Calculated properties

We ran r2SCAN+U on LaCuO3 (space group Pbcm) and found that its atomic volume is 14 Å^3/atom. Experiment gives LaCuO3 (P4/mmm) a volume of 11.59 Å³/atom (diffraction). When Na2FeAlO4 (space group Pc) is calculated with r2SCAN+U, the atomic volume is 13 Å^3/atom. We ran r2SCAN on Ta4Ni3B2 (space group P-62m) and found that its atomic volume is 13 Å^3/atom. We ran r2SCAN on LiPaN2 (space group P2/m) and found that its atomic volume is 15 Å^3/atom. When ordered CaHf0.5Zr0.5O3 (space group P42/n) is calculated with r2SCAN, the atomic volume is 13 Å^3/atom. We ran r2SCAN on V5CuB6 (space group Amm2) and found that its atomic volume is 9 Å^3/atom. We ran r2SCAN on Ti2Ta2AlC3 MAX phase and found that its atomic volume is 12 Å^3/atom. When Hf6IrSb2 (space group P-62m) is calculated with r2SCAN, the atomic volume is 21 Å^3/atom. When Mn2Fe3Si (space group R-3m) is calculated with r2SCAN, the atomic volume is 13 Å^3/atom. When Ta3Zn (space group Fm-3m) is calculated with r2SCAN, the atomic volume is 17 Å^3/atom. When Hf6PtSb2 (space group P-62m) is calculated with r2SCAN, the atomic volume is 21 Å^3/atom. We ran r2SCAN on ScNbBC (space group Cmcm) and found that its atomic volume is 12 Å^3/atom. We ran r2SCAN on Ba(BF4)2 (space group P-4n2) and found that its atomic volume is 18 Å^3/atom. Experimentally, Ba(BF4)2 (C2/m) has a volume of 12.61 Å³/atom (200 K, diffraction). We ran vdW-DF-cx on MgBe2N2 (space group P-3m1) and found that its atomic volume is 8 Å^3/atom. As measured, it has a volume of 7.70 Å³/atom (diffraction). When Pd3In7 (space group Im-3m) is calculated with r2SCAN, the atomic volume is 21 Å^3/atom. We ran r2SCAN on Nb2WB2 (space group P4/mbm) and found that its atomic volume is 12 Å^3/atom.